Band gap, by material and method

### PrCu2Si2 (I4/mmm)
| source | value | notes |
|---|---|---|
| GGA-PBEsol | 0.00 eV | calculated |
| r²SCAN | 0.00 eV | calculated |
| measured | 0 eV | a metal, no gap |

### La3Ni4P4O2 (I4/mmm)
| source | value | notes |
|---|---|---|
| GGA-PBEsol | 0.00 eV | calculated |
| r²SCAN | 0.00 eV | calculated |
| measured | 0 eV | a metal, no gap |

### double perovskite Cs2NaBiCl6
| source | value | notes |
|---|---|---|
| GGA-PBE | 3.71 eV | calculated |
| GGA-PBEsol | 3.67 eV | calculated |
| PBE0 | 5.38 eV | calculated |
| measured | 3.42 eV | optical gap, UV-vis absorption |
| measured | 3.1 eV | optical gap, powder, diffuse reflectance |

### tetragonal Fe2B (I4/mcm)
| source | value | notes |
|---|---|---|
| BLYP | 0.00 eV | calculated |
| HSE | 0.00 eV | calculated |
| GGA-PBEsol | 0.00 eV | calculated |
| measured | 0 eV | a metal, no gap |